At the r2SCAN level, KAg2CaTe4 (I4mm, No. 107) shows a volume per atom of 29.4 A^3/atom.
As measured, Ca2SiO4 (Pnma) has a volume of 14.02 Å³/atom (diffraction). According to r2SCAN, gamma-Ca2SiO4 (Pnma) has a volume per atom of 13.7 A^3/atom.
According to PBE, ErPdGe (Pnma, No. 62) has a volume per atom of 19.3 A^3/atom.
At the r2SCAN level, AuCdSn (F-43m, No. 216) shows a volume per atom of 23.4 A^3/atom.